AlN (Pbam) / r2SCAN meta-GGA / net moment: 0.00 μB/atom
Ti3B2N2 (R-3m) / r2SCAN meta-GGA / logarithmic mean energy of the phonons that couple in r2SCAN: 34.7 meV / London penetration depth without defects in r2SCAN: 53 nm / coherence length without defects in r2SCAN: 196 nm / spread of the superconducting gap over the Fermi surface in r2SCAN: 63 % / product of λ and the phonons' mean square energy in r2SCAN: 924 meV²
AuAlSiTe4 (I-4), temperature: 600, bands: hse06, carriers: holes, doping: 19 / strained cells' levels (r2SCAN, without spin-orbit coupling) / holes' deformation potential: 2.6 eV
NbSbO5 (P2_1/c) / Boltzmann equation in the hybrid HSE06 / share of the lattice thermal conductivity that is tunnelling between modes at 300 K by the Boltzmann equation in HSE06: 4.00 % / ratio of the best direction's lattice thermal conductivity to the worst's at 300 K by the Boltzmann equation in HSE06: 1.95 / lattice thermal conductivity in its worst direction at 300 K by the Boltzmann equation in HSE06: 8.60 W/(m K) / mean width of the phonons, as a share of their frequency, at 300 K by the Boltzmann equation in HSE06: 1.10 % / mean lattice thermal conductivity in HSE06 at 300 K: 13.1 W/(m K)
wurtzite BeTe, (10-10) slab / r2SCAN meta-GGA / semilocal ionisation energy: 5.33 eV / semilocal electron affinity: 2.76 eV
CsWReSiN6 (I4_1/a) / r2SCAN meta-GGA / calculated band gap: 1.39 eV
NaLuMg6S8 (Immm) / HSE06 hybrid DFT / energy of formation: -1.66 eV/atom
BeAl2SnO6 (Pnma) / HSE06 hybrid DFT / calculated band gap: 5.50 eV
V2WO8 (Pmmn) / r2SCAN+U / volume: 12.9 Å³/atom
La3N2F3 (C2/m) / r2SCANh / electronic permittivity: 4.09 / lowest optical vibration at Γ: 69 cm⁻¹ / highest vibration at Γ, with the longitudinal shift: 650 cm⁻¹
Tl2CaTe2 (R-3m), (0001) slab / r2SCAN meta-GGA / ionization energy: 3.59 eV
Ra6LuAc(BO3)6 (R-3) / PBE0 / calculated least direct gap: 6.34 eV / calculated band gap with spin-orbit coupling: 6.23 eV / density: 6.96 g/cm³ / energy above competing phases: 12 meV/atom
Li3Zn2Sn4 (P6_3/mmc) / r2SCAN meta-GGA / volume: 22.7 Å³/atom; vs measured: volume 21.82 Å³/atom (293 K, diffraction)
Zr3Sn (Pm-3m) / isotropic Eliashberg theory in r2SCAN / superconducting temperature by isotropic Eliashberg theory: 6.8 K; vs measured: Zr3Sn (A15, Pm-3n): superconducting temperature 0.92 K
TiGe2O6 (P-31m) / r2SCAN meta-GGA / density: 5.57 g/cm³ / energy above competing phases: 68 meV/atom / cohesive energy: 5.53 eV/atom
MgSi2C2 (R-3m) / r2SCAN meta-GGA / volume: 11.3 Å³/atom
FeOF (P2_1/m) / r2SCAN+U+rVV10 / largest atomic moment: 3.99 μB / magnetisation: 0.00 T / lead of parallel spins over the best other order: -134.7 meV per magnetic atom; vs measured: FeOF (P42/mnm): ordered moment 4.8 μB (for Fe, 4.2 K)
LiCu2Bi7Sb2 (P3m1) / r2SCAN+rVV10 / density: 8.75 g/cm³ / cohesive energy: 2.79 eV/atom / states at Fermi level: 0.148 per eV per atom
LiLu2O2(BO3) (Pbam) / HSE06 hybrid DFT (remark: without LO-TO splitting) / top optical phonon: 1456 cm-1
BiVO4 (Pnc2) / r2SCAN meta-GGA / volume: 12.9 Å³/atom; vs measured: BiVO4 (Pbcn): volume 13.51 Å³/atom (diffraction)
TlMn3AuTe4 (Ima2), temperature: 300 / Boltzmann equation in r2SCAN+rVV10 / mean width of the phonons, as a share of their frequency, at 300 K by the Boltzmann equation in r2SCAN: 12.94 %
ZnAlPSe (R3m) / r2SCAN meta-GGA / volume: 21.5 Å³/atom
SiB2S3 (R-3m) / r2SCAN meta-GGA / bulk modulus: 15 GPa
AgMg2InS4 (Cmmm) / r2SCAN+rVV10 / shear modulus: 43 GPa / Young's modulus: 110 GPa